EV93 run on monoclinic MgBeZn4S6 [Cm], +2% uniaxial strain along [100], other dimensions held finished: calculated smallest direct gap = 3.219 eV
EV93 run on cubic antiperovskite Sr3SnO finished: reflectance at 589 nm = 35.52 %, refractive index at 589 nm = 3.223, extinction coefficient at 589 nm = 1.469, refractive index at 193 nm = 0.808, extinction coefficient at 193 nm = 1.339
DFT (PBEsol) run on orthorhombic ordered Ga0.5Al0.5Bi [Fdd2] finished: volume = 32 Å³ per atom
evGW0@r²SCAN run on orthorhombic Cs2SnBrCl3I2 [Aem2] finished: calculated band gap = 3.7 eV
TPSS run on tetragonal Na2Mg2AsP [P-4m2] finished: hole mass (harmonic mean over directions) = 0.310 m_e
PET-MAD-S 1.6+D3(BJ) (machine-learned potential) run on orthorhombic C2Cl4N3P [Cmcm], at 8 GPa finished: lowest optical phonon at the zone centre (negative if imaginary) = 44.77 cm⁻¹
MACE-MPA-0 (machine-learned potential) run on rhombohedral antimony tritelluride [R-3c] finished: volume = 36 Å³ per atom [lab value: Sb2Te3 (R-3m): volume = 31.97 Å³/atom (302 K, diffraction)]
rSCAN run on PbHgSSe [P2/m] (remark: doubtful: it includes the strain energy of another functional's geometry) finished: energy of formation = -0.4 eV per atom
r2SCAN meta-GGA run on tetragonal tungstic oxide [P-421m], -2.4% uniaxial strain along [001] finished: lattice constant c = 3.798 Å
r2SCAN meta-GGA run on hexagonal RbGeBi [P63mc] finished: energy of formation = -0.2 eV per atom
r2SCAN meta-GGA run on monoclinic YAlPAs [Cm] finished: hole mass (harmonic mean over directions) = 0.622 m_e, median energy of the optical transitions = 3.652 eV
DFT (PBEsol) run on tetragonal ordered Hf0.2Zr0.8N [I4/mmm], +0.75% biaxial strain in the (110) plane finished: density of states within about 0.2 eV of the Fermi level = 0.325 states/eV per atom, energy relative to the unstrained cell = 2.498 meV/atom, mean in-plane stress, positive in tension = 4.750 GPa
HSE12s run on orthorhombic Y8C2BiPb3 [Amm2], +1.6% biaxial strain in the (001) plane, other dimensions held finished: density of states within about 0.4 eV of the Fermi level = 0.399 states/eV per atom
DFT (PBEsol) run on orthorhombic Li2Ge4O9 [Pca21] finished: energy of formation = -1.8 eV per atom
HSE06 hybrid DFT run on monoclinic PbTi3O7 [P21/m], -2% uniaxial strain along [100] finished: calculated band gap = 3.3 eV
PBE0@PBE run on ordered W0.5Mo0.5O3, isolated sheet finished: calculated smallest direct gap = 4.559 eV